ZrLu₂Mg₂ in I4/mmm was studied in HSE06, where its near-Fermi-level density of states (DOS, window half-width ≈ 0.2 eV) equals 0.534 states/eV per atom.
Within PBEsol, Zn₂Cd₂Mg₂Te₅S in C2 is found to have a bulk modulus K of 45 GPa.
HgZn₂Se₂Te in Cm (shear strain of +1.5% between the [100] and [010] directions) was studied in r²SCAN (remark: without LO-TO splitting), where its top zone-centre optical mode equals 211 cm-1.
Sc₃YS₈ in P1 was studied in PBEsol, where its hole effective mass mh* harmonically averaged over directions equals 0.845 m0, its G_Hill equals 35.55 GPa, its E_VRH equals 93.27 GPa, its highest Gamma-point phonon wavenumber of the calculated cell equals 509.5 cm-1, its ΔE_mix vs. C2/m YS₂ and C2/m ScS₂ equals 10.54 meV per atom and its Poisson's ratio (Voigt–Reuss–Hill average) equals 0.312.
AlCuS₂ in R-3m was studied in r²SCAN, where its highest Gamma-point phonon wavenumber of the calculated cell equals 480.1 cm-1.
Within PBEsol, Ba₄AsSe₂Br in P2/m is found to have a me* of 0.33 m0.
CdMgI₂ in P6₃/mmc was studied in DD-r2SCANH, where its calculated bandgap energy equals 2.56 eV.
Within r²SCAN, Al₂La₂Te in R-3m is found to have an out-of-plane (c-axis) ρλ product of 37.41 10⁻¹⁶ Ω m².
Li₂SrSiTe₄ in I-42m (+0.8% (001) biaxial strain) was studied in r²SCAN, where its lowest q = 0 optical phonon frequency ν_opt (minus sign if imaginary) equals 53.00 cm-1.
stannite-type HgCu₂GeTe₄ was studied in HSE03, where its calculated smallest direct gap equals 0.223 eV.
Within r²SCAN, SnPd₂Lu in Fm-3m (shear strain of +1.5% between the [001] and [110] directions) is found to have a lowest q = 0 optical phonon frequency ν_opt (minus sign if imaginary) of 70.10 cm-1, a λ of 0.853 and an electron mean free path at 300 K of 4.172 nm. As measured, unstrained SnPd2Lu (Fm-3m) has an electron–phonon coupling constant of 0.58 (polycrystal, by McMillan's formula, inverted McMillan formula from Tc and the Debye temperature).
CuNiRh in P4mm was studied in LDA, where its near-Fermi-level density of states (DOS, window half-width ≈ 0.2 eV) equals 1.586 states/eV per atom, its spin polarization near EF equals -12.27 % and its highest spin magnetic moment among all atomic sites equals 0.486 μ_B.
TiZn₂O₄ in Pbam (in the unit cell of Zn₂HfO₄) was studied in r²SCAN, where its average nearest-neighbor distance ⟨dNN⟩ equals 1.960 Å and its mean distance between the titanium site and the 6 closest atoms equals 2.044 Å.
Within N12, Cu₃AuO₂ in P2 is found to have an average volume per atom of 13.9 A^3/atom.
SnIn₂MgN₄ in I-42m was studied in PBEsol, where its average volume per atom equals 14.7 A^3/atom.
ZnCd₂MgSO₃ in Pm was studied in HSE12s, where its average volume per atom equals 15.7 A^3/atom.